Computed values

defect chalcopyrite Al2CdTe4 | PET-OMAD-S (machine-learned potential) (remark: without LO-TO splitting) | highest optical phonon frequency at Γ: 332 1/cm
Na2S5 in C2/m | DFT (PBEsol) (remark: without LO-TO splitting) | highest optical phonon frequency at Γ: 469 1/cm [expt.: Na2S5 (Pnma): highest zone-centre phonon = 488 cm⁻¹ (powder, Raman)]
SnSrSSe in Pmm2, No. 25 | DFT (PBEsol) (remark: without LO-TO splitting) | highest optical phonon frequency at Γ: 214 1/cm
intermetallic NbPt2Al in P4/mmm, No. 123 | DFT (PBEsol) (remark: without LO-TO splitting) | highest optical phonon frequency at Γ: 328 1/cm
M'-lutetium tantalate | DFT (PBEsol) (remark: without LO-TO splitting) | highest optical phonon frequency at Γ: 807 1/cm
InGa2Al3Sb6 (indium gallium aluminum antimonide) in P3m1, No. 156 | PET-OMat-S (machine-learned potential) (remark: without LO-TO splitting) | highest optical phonon frequency at Γ: 307 1/cm
CdAg2GeTe4 in I-4, No. 82 | PET-MAD-S 1.6 (machine-learned potential) (remark: without LO-TO splitting) | highest optical phonon frequency at Γ: 204 1/cm
Cu2SrSiS4 in I-42m, No. 121, (001) biaxial strain, ε_∥ = +3.6%, ε_⊥ = 0 | HSE06 hybrid DFT (remark: without LO-TO splitting) | highest optical phonon frequency at Γ: 499 1/cm
GeHf2Te3 in P-3m1 | r2SCAN meta-GGA (remark: without LO-TO splitting) | highest optical phonon frequency at Γ: 174 1/cm
GaCuSiSe4 in I-4, No. 82 | PET-MAD-S 1.6 (machine-learned potential) (remark: without LO-TO splitting) | highest optical phonon frequency at Γ: 401 1/cm
TaVN2 (tantalum vanadium nitride) in P31m, No. 157 | DFT (PBEsol) (remark: without LO-TO splitting) | highest optical phonon frequency at Γ: 707 1/cm
Mg3BN3 in P4/mmm | PET-OMAD-S (machine-learned potential) (remark: without LO-TO splitting) | highest optical phonon frequency at Γ: 1740 1/cm
InB4N5 in I-4m2, No. 119 | r2SCAN meta-GGA (remark: without LO-TO splitting) | highest optical phonon frequency at Γ: 1153 1/cm
intermetallic ScPd2Ga in P6_3/mmc, No. 194 | DFT (PBEsol) (remark: without LO-TO splitting) | highest optical phonon frequency at Γ: 217 1/cm
Ca3AsFBr2 in P4/mmm, No. 123 | SevenNet-0 (machine-learned potential) (remark: without LO-TO splitting) | highest optical phonon frequency at Γ: 251 1/cm
In2BAl2Sb5 in Imm2, No. 44 | r2SCAN meta-GGA (remark: without LO-TO splitting) | highest optical phonon frequency at Γ: 533 1/cm